Simulation summary

At the PBE+D3(BJ) level, Ga2SeS [P-6m2] (-2.4% uniaxial strain along [11-20]) shows a unit-cell parameter c of 15.73 Å, a crystallographic density Dx of 4.556 g/cm^3, a mean nearest-neighbour distance of 2.406 Å, a shortest Ga–neighbor distance in the first coordination shell of 2.365 Å, a longest Ga–neighbour distance in the first coordination sphere of 2.458 Å and a mean lateral strain ε_lat of 0.566 %. According to PBE+D3, InAlP2 [#115] (-1.5% biaxial strain in the (001) plane) has a theoretical energy band gap of 1.56 eV. Experimentally, Al0.5In0.5P (alloy, F-43m) has a smallest direct gap of 2.61 eV (film, 6e+17 carriers per cm³, p-type cladding layer in laser structure, photoreflectance). According to PBE, WPtSi [#38] has a V/N of 15.0 Å³/atom. At the PBE level, ZrWMo2Si4 [#25] shows a V/N of 15.7 Å³/atom. According to PBEsol, KNaNiF4 [#107] (-1% uniaxial strain along [110]) has a net spin moment of 0.29 μ_B/atom. According to HSE06, RbPbI3 [Pm-3m] (at 2 GPa) has a theoretical minimum direct band gap of 0.990 eV. According to PBE, CuIn [#166] (remark: doubtful) has a mean magnitude of the group velocity on the Fermi surface of 10.63 10⁵ m/s. According to PBE, CuAu-I ordered InGaAs2 [#115] has an a-axis lattice constant of 4.214 Å, a unit-cell parameter c of 5.996 Å, a crystallographic density Dx of 5.215 g/cm^3 and a mean nearest-neighbour distance of 2.554 Å. According to PBEsol, CaPd5 [#191] has an a-axis lattice constant of 5.256 Å, a unit-cell parameter c of 4.382 Å, a crystallographic density Dx of 9.062 g/cm^3, a mean nearest-neighbour distance of 2.708 Å, a shortest Pd–neighbor distance in the first coordination shell of 2.628 Å and a longest Pd–neighbour distance in the first coordination sphere of 2.665 Å. Experimentally, it has a = 5.147, c = 4.224 Å (diffraction). According to PET-OMat-S (machine-learned potential), Sc2Pd2Pb [P4/mbm] has an elastic constant C44 of 36.90 GPa, a νH of 0.325, a speed of sound (longitudinal, polycrystalline) of 4.081 km s⁻¹, a transverse elastic wave velocity in the polycrystal of 2.078 km s⁻¹ and a Debye characteristic temperature from elastic data of 255.6 K. According to PBE, V3Hf2Ta3C8 [#6] (+2% biaxial strain in the (100) plane) has a V/N of 11.2 Å³/atom. At the PET-OMat-S (machine-learned potential) level, Na3Hg [#225] (at 4.5 GPa) shows a lowest zone-centre optic mode frequency (negative when imaginary) of 95.26 cm-1. At the PBE level, Au [#225] shows an elastic constant C44 of 36.52 GPa. Experiment gives it a C44 of 42.4 GPa (single crystal, 300 K). According to PBE, Ga6Al2NP7 [Pm] (-0.8% biaxial strain in the (100) plane) has an electron effective mass of 0.16 m_0. According to r2SCAN, NaLaZr2O6 [#225] (remark: doubtful: it includes the strain energy of another functional's geometry) has an E_form of -3.38 eV per atom. According to PBEsol, Cu2CdSnTe4 [I-42m] (+2.4% biaxial strain in the (001) plane) has a V/N of 29.8 Å³/atom. At the PBEsol level, NbSiC2 [#156] (at 8 GPa) shows an a-axis lattice constant of 3.156 Å, a unit-cell parameter c of 21.61 Å, a crystallographic density Dx of 5.167 g/cm^3, a mean nearest-neighbour distance of 1.937 Å and a ⟨dNN⟩ (Nb site, 4-fold coordination) of 2.036 Å. At the PBEsol level, BaPb2S3 [#164] shows a crystallographic density Dx of 6.461 g/cm^3, a mean nearest-neighbour distance of 3.009 Å, an a-axis lattice constant of 4.288 Å, a unit-cell parameter c of 10.46 Å and a ⟨dNN⟩ (Pb site, 6-fold coordination) of 2.992 Å. According to WC, Ti2Co12P7 [P-6] (remark: doubtful: it includes the strain energy of another functional's geometry) has an E_form of -0.80 eV per atom. At the MS2 level, 3C-SiC [F-43m] (remark: doubtful: it includes the strain energy of another functional's geometry) shows a relative total energy (Pmm2 phase taken as zero) of -1137 meV atom⁻¹. According to PET-OMat-S (machine-learned potential), Ba2FeNbO6 [#123] (-2% biaxial strain in the (110) plane) (remark: not the ground state) has an energy difference ΔE with respect to the unstrained lattice of 9.985 meV atom⁻¹ and a mean in-plane normal stress in the tension-positive convention of -5.901 GPa. At the revPBE level, Nb [Im-3m] shows a V/N of 18.4 Å³/atom. When it is measured, the volume is 17.98 Å³/atom (diffraction). At the PET-OMAD-S (machine-learned potential) level, CaHg5 [#191] shows an elastic constant C11 of 64.86 GPa, an elastic constant C12 of 36.89 GPa, an elastic constant C13 of 29.32 GPa, an elastic constant C33 of 45.50 GPa and an elastic constant C44 of -0.38 GPa. According to PBE, LuEr2Mn2Si3 [#63] has an a-axis lattice constant of 4.109 Å, a b-axis lattice constant of 10.61 Å and a unit-cell parameter c of 13.58 Å. According to PBEsol, MoBC [#187] has a density of states within about 0.2 eV of the Fermi energy of 0.489 states/eV per atom and a mean magnitude of the group velocity on the Fermi surface of 5.605 10⁵ m/s. According to PBEsol, InGaAl2AsP2Sb [Pm] (+2.25% shear strain between [001] and [010]) has a mean nearest-neighbour distance of 2.441 Å, a shortest Ga–neighbor distance in the first coordination shell of 2.374 Å and a longest Ga–neighbour distance in the first coordination sphere of 2.582 Å. At the PBEsol level, CuAu-ordered Ga2PAs (-0.5% uniaxial strain along [001]) (remark: without LO-TO splitting) shows a highest-frequency Γ mode without LO–TO splitting of 345 cm-1. At the PBEsol level, Sc4InN5 [C2/m] (-1.6% uniaxial strain along [001]) shows a theoretical energy band gap of 0.60 eV. At the LDA level, AlN [#187] shows a lowest zone-centre optic mode frequency (negative when imaginary) of -313.2 cm-1. At the PBE level, InGa3Sb4 [#25] (+3.6% shear strain between [001] and [100]) shows an energy difference ΔE with respect to the unstrained lattice of 3.955 meV atom⁻¹ and a shear stress of 1.152 GPa. According to r2SCAN, KSnO3 [#99] has a V/N of 16.5 Å³/atom. At the PBE level, B3 HfN shows a density of states within about 0.2 eV of the Fermi energy of 0.315 states/eV per atom and a mean magnitude of the group velocity on the Fermi surface of 7.490 10⁵ m/s.